Calculated properties

According to DFT (r2SCAN), CuInS$_2$ [P3m1] has a V/N of 19 Å3/atom. When CuInS2 (I-42d) is measured, the volume is 21.20 Å³/atom (diffraction).
At the DFT (r2SCAN) level, Al$_6$MoTi$_4$W [C2/m] shows a V/N of 16 Å3/atom.
According to rev-vdW-DF2, RbRhSe$_2$ [R-3m] has a V/N of 24 Å3/atom.
At the DFT (r2SCAN) level, HgS$_3$Zn$_2$ [I2$_1$2$_1$2$_1$] shows a V/N of 19 Å3/atom.
At the BEEF-vdW level, PbSeTeZn [R3m] shows a V/N of 35 Å3/atom.
At the hybrid DFT (HSE06) level, BiO$_6$ScSr$_2$ [R-3] shows a V/N of 14 Å3/atom.
At the DFT (r2SCAN) level, Na$_2$O$_4$PTl [I-42m] shows a V/N of 14 Å3/atom.
At the DFT (r2SCAN) level, GaLiPtZr [F-43m] (+3% biaxial strain in the (001) plane) shows a V/N of 16 Å3/atom.
At the hybrid DFT (HSE06) level, Au$_5$Pt$_3$ [P4/mmm] shows a V/N of 17 Å3/atom.
According to PET-OMAD-S (machine-learned potential), GeSi$_2$Sn$_3$ [Imm2] has a V/N of 27 Å3/atom.
According to PET-OMAD-S (machine-learned potential), AgAlCd$_2$Te$_4$ [I-42m] (+3% biaxial strain in the (001) plane) has a V/N of 33 Å3/atom.
At the MS-B86bl level, AgBiOTe [P4/nmm] shows a V/N of 21 Å3/atom.
At the MS1 level, NbRuSi [P-6m2] (+3% biaxial strain in the (10-10) plane) shows a V/N of 15 Å3/atom.
At the hybrid DFT (HSE06) level, Ge$_2$OSb$_2$ [Cmc2$_1$] shows a V/N of 26 Å3/atom.
According to r2SCAN+rVV10, BPt$_6$Y$_2$ [Fm-3m] has a V/N of 16 Å3/atom.
At the DFT (r2SCAN) level, TiRhPtAu [Pmmm] shows a V/N of 15 Å3/atom.
At the DFT (PBEsol) level, AlAs$_3$GaIn$_2$Sb [Cm] shows a V/N of 27 Å3/atom.
At the PET-OMAD-S (machine-learned potential) level, AsBrSr$_2$ [R-3m] (+2.4% biaxial strain in the (0001) plane) shows a V/N of 33 Å3/atom.
According to MACE-MPA-0+D3(BJ) (machine-learned potential), Ba$_2$O$_6$SeZn [Fm-3m] has a V/N of 13 Å3/atom.
At the PBEsol+D3(BJ) level, BaCu$_2$S$_4$Si [I-42m] shows a V/N of 19 Å3/atom.
According to r2SCAN+rVV10, MnCoNi10 [C2/m] has a V/N of 11 Å3/atom.
According to DFT (r2SCAN), InPd [P6/mmm] has a V/N of 20 Å3/atom.
According to PET-OMAD-S (machine-learned potential), AgCuZr [I4mm] has a V/N of 17 Å3/atom.
At the r2SCAN+rVV10 level, Br$_6$KNaPb$_2$ [R3] (+0.8% uniaxial strain along [1-100]) shows a V/N of 35 Å3/atom.